First-principles data

At the HSE06 hybrid DFT level, the Au3Cu (11-20) surface (R-3m) (4.3 Å film) (remark: doubtful: it includes the strain energy of another functional's geometry) shows a surface energy per unit area of 1.10 J/m2.

According to HSE06 hybrid DFT, the S2TeZn3 (11-20) surface (P3m1) (7.9 Å film) has an EA of 3.25 eV.

According to DFT-LDA, a Cu(Ga) center (site 2 of 2) in monoclinic gallium(III) selenide (1 in 12) (remark: doubtful: it includes the strain energy of another functional's geometry) has a substitution energy E_sub of 1.94 eV.

At the DFT (PBEsol) level, a film, in (11-20) orientation, of HgS3Zn2 (about 8 Å thick (on the ordered crystal's own axes), with Te for the outermost S) shows an ionization potential of 5.57 eV.

At the HSE06 hybrid DFT level, a Sc(Ta) center in C15 TaV2 (Fd-3m) (1 in 8) shows an average DOS within approximately ±0.4 eV of the Fermi level of 1.033 states/eV per atom.

At the r2SCAN+D3(BJ) level, a Bi(In) (q = 0) center in BiHInRb (R3m) (32-atom cell, from the pure elements) (remark: doubtful) shows an energy of formation of 1.38 eV.

At the DFT (PBEsol) level, the (110) surface of Co4Zn (I4/m) (7.8 Å film) shows a calculated bandgap of 0.00 eV.

According to DFT-LDA, a Ta(Zr) center in Pd9ZnZr2 (P4/mmm) (1 in 4) has an average DOS within approximately ±0.4 eV of the Fermi level of 0.431 states/eV per atom.

According to r2SCAN+SOC, BaS3Sr2 (Immm) has a calculated widest DOS gap near the Fermi level E_F of 2.721 eV and a calculated E_gap (HOMO-LUMO) of 2.721 eV.

According to HSE06 hybrid DFT, the americium oxychloride (100) surface (P4/nmm) (5.9 Å film) (remark: doubtful) has an EA of 3.07 eV.

According to HSEsol, AlCo2Cu2 (R-3m) has a calculated bandgap of 0.00 eV.

According to v2-sregTM, Cu2HgSe4Sn (Amm2) has an average DOS within approximately ±0.4 eV of the Fermi level of 0.312 states/eV per atom.

According to PET-OMAD-S+D3(BJ) (machine-learned potential), SnTe2Zn (P6_3mc) has a ΔE_f of -0.14 eV/atom.

According to HSE06 hybrid DFT, a Fe(Ti) center in N4NbTi3 (Pm-3m) (1 in 12) (remark: doubtful) has a total spin moment per cell of 4.588 μ_B.

At the r2SCAN+rVV10 level, a Pb(Nb) center in A15 Nb3Pt (1 in 24) shows a substitution energy E_sub of 1.15 eV.

At the HSE06 hybrid DFT level, the (110) surface of TiRu2Si (Fm-3m) (10.5 Å film) shows a work function φ of 4.23 eV.

At the r2SCAN meta-GGA level, the (10-10) surface of Sc3NiAu2 (P-3m1) (8.0 Å film) shows a mean nearest-neighbour distance of 2.661 angstrom, a z_max − z_min of the slab's atomic positions of 6.729 angstrom and a minimum distance between any two atoms of 2.483 angstrom.

According to r2SCAN meta-GGA, a v(Zn) (q = 0) center (site 3 of 3) in GaSr4Zn3 (Pmm2) (32-atom cell, from the pure elements) has an energy of formation of 0.81 eV.

At the PET-MAD-S 1.6 (machine-learned potential) level, Ca3Mg2Al7 (C2/m) shows a bulk modulus K of 54 GPa.

According to DFT (PBEsol), the (010) surface of Cu2TeSe3 (Cc) (5.7 Å film) has a surface energy per unit area of 0.19 J/m2.

At the DFT (PBEsol) level, the Pb4Se3Te (001) surface (P2_1/m) (10.1 Å film) shows an ionization potential of 4.68 eV.

At the WC level, the NbV2 (10-10) surface (P6_3/mmc) (8.7 Å film) (remark: doubtful: it includes the strain energy of another functional's geometry) shows a surface energy per unit area of 2.93 J/m2.

At the vdW-DF3-opt2 level, the Nb2Ni3Si Laves phase (10-10) surface (4.2 Å film) shows a calculated bandgap of 0.00 eV.

At the DFT (PBEsol) level, Bi substituting for Mo in Mg2Mo3O8 (P63mc) (1 in 6) shows an average DOS within approximately ±0.4 eV of the Fermi level of 0.220 states/eV per atom.

According to GAM, CrMnRh6 (P4/mmm) has an average DOS within approximately ±0.4 eV of the Fermi level of 1.138 states/eV per atom, a spin polarisation in the vicinity of the Fermi level of 27.79 % and a maximum local spin moment of 3.557 μ_B.

According to DFT (PBEsol), Au3BiSn3 (R-3) has a ΔE_f of -0.08 eV/atom.

According to HISS, the (11-20) surface of CaZnPH (P63mc) (7.9 Å film) (remark: doubtful: it includes the strain energy of another functional's geometry) has a surface energy per unit area of 0.78 J/m2.

In experiments on bulk Br2Cl2CuRb2 (Cmce), the optical gap is 1.88 eV (powder, called the band gap by the source). At the r2SCAN meta-GGA level, the Br2Cl2CuRb2 (001) surface (Cmce) (10.7 Å film) shows a calculated bandgap of 0.83 eV.

At the HSE06 hybrid DFT level, the NZnZr2 (001) surface (Cmcm) (6.6 Å film) (remark: doubtful: it includes the strain energy of another functional's geometry) shows a surface energy per unit area of 1.68 J/m2.

At the r2SCAN meta-GGA level, B substituting for Zn in LaInZnTe3 (Cmcm) (1 in 6) shows an a of 4.469 angstrom, a lattice parameter b of 15.08 angstrom, a cell length c of 12.18 angstrom, an average distance from the dopant site to its 4 nearest neighbors of 2.369 angstrom and a relative variation of the volume per atom of -0.407 %.

At the r2SCAN+rVV10 level, Pt3Rb2S4 (Fmmm) shows a calculated widest DOS gap near the Fermi level E_F of 1.544 eV and a calculated E_gap (HOMO-LUMO) of 1.544 eV.

According to SCAN+rVV10, an O(F) center (1-fold site) in cesium tetrafluoroantimonate(III) (C2) (1 in 16) (remark: doubtful: it includes the strain energy of another functional's geometry) has a substitution energy E_sub of 2.44 eV.